Simulation summary

Ga4P3N (P-43m) | DFT (PBE) | atomic volume: 18.3 Å3/atom
hexagonal Nb<sub>2</sub>WMo<sub>3</sub>S<sub>6</sub>Se<sub>6</sub> (#189) | GFN1-xTB (tight binding) (remark: doubtful: it relaxed to a cell whose proportions differ from the given one's by over 8%) | atomic volume: 17.9 Å3/atom
monoclinic ordered Hf<sub>0.5</sub>Zr<sub>0.5</sub>O<sub>2</sub> (#4) | DFT (PBEsol) | atomic volume: 11.1 Å3/atom
triclinic ordered Ga<sub>1.5</sub>In<sub>0.5</sub>O<sub>3</sub> (#1) | MACE-MPA-0 (machine-learned potential) | atomic volume: 12.2 Å3/atom
cubic Au<sub>2</sub>AgSn (#225) | PET-OMat-S (machine-learned potential) | atomic volume: 19.8 Å3/atom
trigonal Mg<sub>3</sub>SiGe<sub>2</sub>N<sub>6</sub> (#157) | PET-OMAD-S (machine-learned potential) | atomic volume: 11.6 Å3/atom
Ni2GeSi (Pmc21) | SevenNet-0 (machine-learned potential) | atomic volume: 12.9 Å3/atom
Li2AgBi (F-43m) | MACE-MPA-0 (machine-learned potential) | atomic volume: 19.9 Å3/atom; vs measured: volume = 19.10 Å³/atom (diffraction)
In3Ga3AsSb5 (Cm) | PET-OMat-S (machine-learned potential) | atomic volume: 32.0 Å3/atom
hexagonal Ca<sub>3</sub>Ag<sub>3</sub>As<sub>2</sub>P (#189) | DFT-LDA | atomic volume: 19.5 Å3/atom
hexagonal ordered Rb<sub>0.5</sub>K<sub>0.5</sub>Ba<sub>3</sub> (#187) | DFT-LDA | atomic volume: 57.4 Å3/atom
monoclinic In<sub>2</sub>Al<sub>2</sub>AsP<sub>2</sub>Sb (#6) | PET-OMAD-S (machine-learned potential) | atomic volume: 25.5 Å3/atom
orthorhombic ordered Ge<sub>0.5</sub>Si<sub>0.5</sub>O<sub>2</sub> (#20) | DFT (PBE) | atomic volume: 15.3 Å3/atom
monoclinic Ge<sub>9</sub>SnSi<sub>2</sub> (#8) | GFN1-xTB (tight binding) | atomic volume: 24.4 Å3/atom
Fe2PtPdB2 (Fmm2) | PET-OMat-S (machine-learned potential) | atomic volume: 10.8 Å3/atom
Cu2ReBr6 (R-3) | rev-vdW-DF2 | atomic volume: 25.4 Å3/atom
In2PAs (I-42d) | DFT (PBEsol) | atomic volume: 26.6 Å3/atom
wurtzite copper(I) hydride | PET-OMAD-S (machine-learned potential) | atomic volume: 7.7 Å3/atom; vs measured: volume = 8.36 Å³/atom (diffraction)
monoclinic IrCoGeSi (#4) | PET-OMAD-S (machine-learned potential) | atomic volume: 12.6 Å3/atom
tetragonal Lu<sub>2</sub>Si<sub>4</sub>TaNbO<sub>16</sub> (#115) | DFT (PBE) | atomic volume: 11.1 Å3/atom
rhombohedral YGaAl<sub>2</sub>O<sub>6</sub> (#146) | DFT (PBEsol) | atomic volume: 10.0 Å3/atom
rhombohedral LiAgCl<sub>2</sub> (#160) | CHGNet 0.3.0+D3(BJ) (machine-learned potential) (remark: doubtful: it relaxed to a cell whose proportions differ from the given one's by over 8%) | atomic volume: 22.0 Å3/atom
orthorhombic scandium tantalate (#36) | DFT (r2SCAN) | atomic volume: 12.7 Å3/atom
triclinic Ga<sub>5</sub>N<sub>2</sub>SbAs<sub>2</sub> (#1) | DFT (PBEsol) | atomic volume: 18.1 Å3/atom
monoclinic ordered Ge<sub>0.25</sub>Si<sub>0.75</sub>O<sub>2</sub> (#10) | rigid-ion Morse (force field) | atomic volume: 8.6 Å3/atom
tetragonal TiRuO<sub>4</sub> (#113) | MACE-MPA-0 (machine-learned potential) | atomic volume: 10.8 Å3/atom
tetragonal CSi<sub>3</sub> (#115) | PET-OMAD-S (machine-learned potential) | atomic volume: 14.6 Å3/atom
rhombohedral iron palladium (#166) | DFT (PBE) | atomic volume: 13.9 Å3/atom
W4SSe7 (Cm) | rev-vdW-DF2 | atomic volume: 20.3 Å3/atom
cubic Cs<sub>2</sub>PbSnBr<sub>6</sub> (#225) | DFT (r2SCAN) | atomic volume: 40.7 Å3/atom
orthorhombic SrCaSn (#62) | vdW-DF-C09 | atomic volume: 33.7 Å3/atom; vs measured: volume = 35.12 Å³/atom (diffraction)
trigonal In<sub>2</sub>GaN<sub>3</sub> (#156) | DFT (PBEsol) | atomic volume: 14.1 Å3/atom